Calculated properties

| Crystal | Space group | Case | experimental value | Theory | Remark | Result |
|---|---|---|---|---|---|---|
| NbMoN2 | P63/mmc | - | - | r²SCAN | - | lattice constant a 2.904 Å; lattice constant c 11.44 Å; density 8.622 g/cm³; mean distance to the nearest neighbour 2.200 Å; shortest distance between two atoms 2.197 Å |
| (11-20)-oriented BaZn2Sb2 surface | #164 | t_film = 9.1 Å | - | rMS-RPBEl | - | calculated smallest direct gap 0.885 eV |
| YSi2 | P6/mmm | - | - | PBEsol+U | - | density of states within about 0.4 eV of the Fermi level 0.523 states/eV per atom |
| (10-11)-oriented Sr6Pt2Au surface | #162 | t_film = 9.5 Å | - | HSE06 | - | calculated band gap 0.00 eV |
| Ru3CoRh2Al6 | #65 | - | - | HISS | - | density of states within about 0.4 eV of the Fermi level 0.238 states/eV per atom |
| Y6SbTe3S2 | C2/m | (010) surface, 6.2 Å film | - | r²SCAN | - | surface energy 0.94 J/m² |
| (1 0 0)-oriented ScTiN surface | #62 | t_film = 10.6 Å | - | r²SCAN | - | mean distance to the nearest neighbour 2.105 Å; distance between the film's outermost nuclei 9.963 Å; shortest distance between two atoms 2.005 Å |
| Cu2CrSe4 | #111 | nanosheet, 2 layers thick | - | rev-vdW-DF2 | - | electron affinity 4.99 eV |
| Hf2ZrC2 | #166 | Nb_Zr, substitution level 1/7 | - | HSE06 | - | substitution energy 0.37 eV |
| BaH2TeO2F4 | Pmn21 | (100) surface, 4.1 Å film | bulk BaH2TeO2F4 (Pmn21): optical gap = 5.9 eV | HISS | - | calculated band gap 7.18 eV |
| (1 0 0)-oriented RuCoNi surface | #12 | t_film = 15.7 Å | - | SOGGA | - | density of states within about 0.2 eV of the Fermi level 1.513 states/eV per atom; spin polarisation near the Fermi level -7.03 %; largest spin moment on one atom 1.531 μB |
| BaAgO2 | #123 | Ca_Ba, dopant: Ca, 25% | - | LDA | - | density of states within about 0.4 eV of the Fermi level 0.215 states/eV per atom |
| Au7Ag5 | #12 | Zn_Ag (next to 5 Ag and 7 Au), substitution level 1/15 | - | LDA | doubtful: it includes the strain energy of another functional's geometry | substitution energy -0.39 eV |
| Bi3Sb3S2Te7 | #1 | As_Te (site 1 of 7), substitution level 1/14 | - | LDA | doubtful: it includes the strain energy of another functional's geometry | substitution energy 0.91 eV |
| TlNiGaF6 | #149 | - | - | HSE06 | - | net moment 0.22 μB per atom |
| MgLa2Y | P4mm | neutral Y-on-La antisite (next to 8 La and 4 Y), 32-atom cell | - | LDA | - | density of states within about 0.4 eV of the Fermi level 1.352 states/eV per atom |
| ZrTiPt2Si2 | R3m | - | - | PBEsol | - | elastic Debye temperature 352.7 K |
| Hf3ZrN2 | C2/m | O substituting for N (next to 4 Hf and 2 Zr), 1 in 12 | - | r²SCAN+rVV10 | - | density of states within about 0.4 eV of the Fermi level 0.606 states/eV per atom |
| TmNi2P2 | #139 | - | - | HSE06 | - | net moment 0.26 μB per atom |
| (0 1 0)-oriented CuGe2P3 surface | #9 | t_film = 5.7 Å | bulk CuGe2P3 (phase not stated): band gap = 0.9 eV (298 K) | PBEsol | - | calculated band gap 0.00 eV |
| molybdenum digermanide (MoGe2) | #180 | - | MoGe2 (phase not stated): band gap = 0 eV (metallic, no gap) | PBEsol+DMFT | - | calculated band gap 0.00 eV |
| Y4InS2 | #11 | Sn_In, substitution level 1/4 | - | r²SCAN | - | substitution energy -0.48 eV |
| (0 1 0)-oriented BaIn2Ga surface | #38 | t_film = 10.1 Å | - | PET-OMAD-S (machine-learned potential) | - | surface energy 0.42 J/m² |
| Ba4PBiO | I4mm | - | - | HSE06 | - | calculated smallest direct gap 1.152 eV; hole mass (harmonic mean over directions) 0.316 m_e |
| (1 1 0)-oriented Ba2Ca3Ag2 surface | #12 | t_film = 12.6 Å | - | MS0 | - | work function 2.48 eV |
| Pd13Al9 | #164 | Co_Pd (site 1 of 4), substitution level 1/26 | - | r²SCAN | - | density of states within about 0.4 eV of the Fermi level 0.295 states/eV per atom; spin polarisation near the Fermi level -1.90 %; net spin moment of the cell 2.031 μB; largest spin moment on one atom 2.022 μB |
| Si5C7 | #25 | neutral V_Si (site 2 of 5), supercell size: 48 atoms | - | HSE06 | - | density of states within about 0.4 eV of the Fermi level 0.002 states/eV per atom |
| BaLa2FeS5 | #140 | neutral V_Fe, 36-atom supercell, elemental reference states | - | r²SCAN | - | defect formation energy 0.93 eV |
| K5CuSb2 | #166 | Ag_Cu, substitution level 1/4 | - | GAM | doubtful: it includes the strain energy of another functional's geometry | substitution energy -0.36 eV |
| c-trizirconium tetranitride | - | Sn_Zr, substitution level 1/12 | undoped Zr3N4 (cubic Th3P4 type, I-43d): band gap = 1.6 eV (direct; spectroscopy combined with theory, soft X-ray spectroscopy) | HSE06 | - | calculated widest gap near the Fermi level 1.901 eV; calculated gap between filled and empty levels 1.901 eV |
| (1 1 0)-oriented B4CO4 surface | #82 | t_film = 16.1 Å | - | r²SCAN+D4 | - | surface energy 1.42 J/m² |
| Pt5S2Se6Te2 | #8 | neutral V_Pt (next to 4 Se and 2 Te), 30-atom supercell, elemental reference states | - | rVV10 | - | defect formation energy 2.27 eV |